{"compound": "BaRh2Si", "space_group": "R-3m", "method": "DFT-LDA", "density of states within about 0.2 eV of the Fermi level [states/eV per atom]": 0.467, "mean Fermi velocity [10⁵ m/s]": 4.488}
{"compound": "B4In2N3P3", "space_group": "#21", "method": "HSE06 hybrid DFT", "remark": "doubtful: it includes the strain energy of another functional's geometry", "energy of formation [eV/atom]": 0.0}
{"compound": "ordered Hf1.5Ti1.5In", "space_group": "#21", "method": "HSE06 hybrid DFT", "energy of formation [eV/atom]": -0.1}
{"compound": "Ag2BLi6", "space_group": "#225", "method": "r2SCAN meta-GGA", "energy of formation [eV/atom]": 0.2}
{"compound": "GaPdSr", "space_group": "#187", "method": "DFT (PBEsol)", "remark": "without LO-TO splitting", "top optical phonon [cm-1]": 198}
{"compound": "GeS2", "space_group": "#33", "measured": "GeS2 (P21/c): formation enthalpy -125 kJ/mol (at 298 K, by fluorine bomb calorimetry)", "method": "DFT (PBEsol)", "energy of formation [eV/atom]": -0.3}
{"compound": "CuInSr", "space_group": "#12", "method": "r2SCAN+SOC", "density of states within about 0.2 eV of the Fermi level [states/eV per atom]": 0.501}
{"compound": "Hf2LiNZr", "space_group": "#123", "method": "r2SCAN meta-GGA", "resistivity times mean free path, ρλ (along c) [10⁻¹⁶ Ω m²]": 12.77}
{"compound": "PbSe2Te2Zn3", "space_group": "#6", "method": "HSE06 hybrid DFT", "remark": "without LO-TO splitting", "top optical phonon [cm-1]": 219}
{"compound": "Al4CO4", "space_group": "#36", "system": "+2.25% strain along the [001] axis, no transverse cell relaxation", "method": "HSE06 hybrid DFT", "mean distance to the nearest neighbour [Å]": 1.808, "shortest distance from C to its first shell of neighbours [Å]": 1.917, "longest distance from C to its first shell of neighbours [Å]": 1.971}
{"compound": "In2Ga4NP4As", "space_group": "P1", "method": "PET-OMAD-S+D3(BJ) (machine-learned potential)", "lowest optical phonon at the zone centre (negative if imaginary) [cm⁻¹]": 57.46}
{"compound": "AlIn5N6", "space_group": "#156", "method": "DFT (PBEsol)", "volume [Å³/atom]": 15}